Simulation summary

* Bi₃AlS₆ (#160): HSE06+D3(BJ) computed band gap 1.58 eV
* Mg2Cu3Si (R-3m): MACE-MPA-0 (machine-learned potential) (remark: without LO-TO splitting) highest zone-center phonon frequency 375 cm-1
* Mg₄IrRhGe₂ (#187): MACE-MPA-0 (machine-learned potential) bulk modulus 95 GPa
* Ba₂Zn₂SiGe (#187), on the lattice of Ba2Zn2SiSn: DFT-r2SCAN lowest optical phonon at the zone centre (negative if imaginary) 59.79 cm⁻¹
* cubic CsO₄Cl (#216): SevenNet-l3i5 (machine-learned potential) lowest optical phonon at the zone centre (negative if imaginary) 28.48 cm⁻¹
* Sc₄IrAu (#123): PET-OMat-S (machine-learned potential) formation energy -0.58 eV/atom
* CaNiC (#131), on the lattice of CaNiN: WC (remark: without LO-TO splitting) highest zone-center phonon frequency 930 cm-1
* Pd₃Zn (#221), -0.75% biaxial strain in the (001) plane: DFT-r2SCAN (remark: without LO-TO splitting) highest zone-center phonon frequency 223 cm-1
* Al4N3P (P-43m), +1.5% biaxial strain in the (001) plane: N12-SX computed band gap 0.47 eV
* yttrium orthovanadate (#141): DFT-PBEsol bulk modulus 138 GPa; vs lab value: bulk modulus = 138 GPa
* Ba₄Hg₂BiAsSb₂ (#6): DFT-r2SCAN lattice constant a 8.593 Å, lattice constant b 4.926 Å, lattice constant c 9.162 Å, density 6.631 g/cm³, mean distance to the nearest neighbour 3.089 Å, β of the conventional cell 107.4 °
* CrCoPd₂ (#123): RPA@PBEsol (remark: doubtful: it includes the strain energy of another functional's geometry) formation energy -0.03 eV/atom
* Ba4Zn (I4/mmm): DFT-HSE06 bulk modulus 11 GPa
* CsAgSnCl6 (P312): PET-OMat-S (machine-learned potential) formation energy -1.30 eV/atom
* Si₃GeC₆ (#8), +1.5% biaxial strain in the (100) plane: PET-MAD-S 1.6 (machine-learned potential) energy relative to the unstrained cell 7.217 meV/atom, mean in-plane stress, positive in tension 7.364 GPa
* BaPdO₃ (#182), on the lattice of CaPdO3: DFT-HSE06 computed band gap 3.43 eV
* Ti₃Nb₃Si₄ (#38): PET-OMAD-S (machine-learned potential) shear modulus (Hill average) 102.1 GPa, Young's modulus (Hill average) 252.2 GPa, Poisson's ratio (Hill average) 0.236, longitudinal speed of sound in a polycrystal 7.103 km/s, transverse speed of sound in a polycrystal 4.178 km/s, elastic Debye temperature 556.7 K
* CuPb2As3 (Cc): DFT-PBEsol density of states within about 0.4 eV of the Fermi level 0.258 states/eV per atom, shear modulus (Hill average) 18.65 GPa, Young's modulus (Hill average) 50.30 GPa, Poisson's ratio (Hill average) 0.349, longitudinal speed of sound in a polycrystal 3.338 km/s, transverse speed of sound in a polycrystal 1.609 km/s
* AuSnSb (#31): DFT-HSE06 density of states within about 0.2 eV of the Fermi level 0.343 states/eV per atom
* Ta₄GaGe (#97): HSEsol+SOC density of states within about 0.4 eV of the Fermi level 0.409 states/eV per atom
* Nb₂Ni (#12): DFT-HSE06 density of states within about 0.4 eV of the Fermi level 0.626 states/eV per atom
* SrNbNO2 (I4cm): r²SCAN+rVV10 computed band gap 1.68 eV; vs lab value: SrNbNO2 (perovskite): optical gap = 1.8 eV
* La3FeBi (R3m), +2% biaxial strain in the (0001) plane, other dimensions held: DFT-r2SCAN (remark: without LO-TO splitting) highest zone-center phonon frequency 136 cm-1
* wolframite-type nickel(II) tungstate: DFT-PBEsol (remark: not the ground state) volume 10.4 Å³/atom; vs lab value: volume = 10.65 Å³/atom (diffraction)